DFT results

spinel GeFe<sub>2</sub>O<sub>4</sub>
functional: RPBE
remark: doubtful: it includes the strain energy of another functional's geometry
ΔH<sub>f</sub>: -1.1 eV/atom

orthorhombic SiC (silicon carbide) in Ama2
functional: AM05
remark: doubtful: it includes the strain energy of another functional's geometry
ΔH<sub>f</sub>: 0.7 eV/atom
measured: SiC (F-43m): formation enthalpy = -73.1 kJ/mol (give or take 0.033, at 298 K)

C54 titanium disilicide in Fddd
functional: PBEsol
ΔH<sub>f</sub>: -0.7 eV/atom
measured: formation enthalpy = -0.59 eV per atom (give or take 0.029, by high-temperature calorimetry)

triclinic ScInSiGeO<sub>7</sub> in P1
functional: r2SCAN
remark: doubtful: it includes the strain energy of another functional's geometry
ΔH<sub>f</sub>: -2.6 eV/atom

KSbS2 in C2/c
functional: LDA
remark: doubtful: it includes the strain energy of another functional's geometry
ΔH<sub>f</sub>: -0.8 eV/atom

rhombohedral TiHfCN in R3m
functional: PBE
remark: doubtful: it includes the strain energy of another functional's geometry
ΔH<sub>f</sub>: -1.5 eV/atom

monoclinic MoW<sub>3</sub>Te<sub>8</sub> in Pm
functional: r2SCAN+rVV10
remark: doubtful: it includes the strain energy of another functional's geometry
ΔH<sub>f</sub>: -0.2 eV/atom

rhombohedral LiSbTiSnO<sub>6</sub> in R3
functional: rSCAN
remark: doubtful: it includes the strain energy of another functional's geometry
ΔH<sub>f</sub>: -2.1 eV/atom

SnPb3Se2Te2 in I4/mmm
functional: LDA
ΔH<sub>f</sub>: -0.4 eV/atom

triclinic La<sub>4</sub>ScIn<sub>3</sub>O<sub>12</sub> in P-1
functional: MACE-MPA-0+D3(BJ) (machine-learned potential)
ΔH<sub>f</sub>: -3.0 eV/atom

orthorhombic Li<sub>2</sub>SiO<sub>3</sub> (lithium metasilicate) in Cmc2<sub>1</sub>
functional: optB86b-vdW
remark: doubtful: it includes the strain energy of another functional's geometry
ΔH<sub>f</sub>: -2.7 eV/atom
measured: formation enthalpy = -1649.5 kJ/mol, or -2.8493 eV/atom (single crystal, 298.15 K)

ZrTiInC in P-6m2
functional: r2SCAN
remark: doubtful: it includes the strain energy of another functional's geometry
ΔH<sub>f</sub>: -0.8 eV/atom

ZrSiO4 in I41/amd
functional: SevenNet-0 (machine-learned potential)
ΔH<sub>f</sub>: -3.1 eV/atom
measured: formation enthalpy = -2033.4 kJ/mol (zircon, 298 K)

Ru2NiPt3Al6 in Cm
functional: r2SCAN
ΔH<sub>f</sub>: -0.9 eV/atom

monoclinic Pb<sub>3</sub>ZrTi<sub>2</sub>O<sub>9</sub> in Pm
functional: MACE-MPA-0 (machine-learned potential)
ΔH<sub>f</sub>: -2.5 eV/atom

tetragonal Ag<sub>2</sub>PdH<sub>4</sub> in I4/mmm
functional: PBEsol
ΔH<sub>f</sub>: 0.1 eV/atom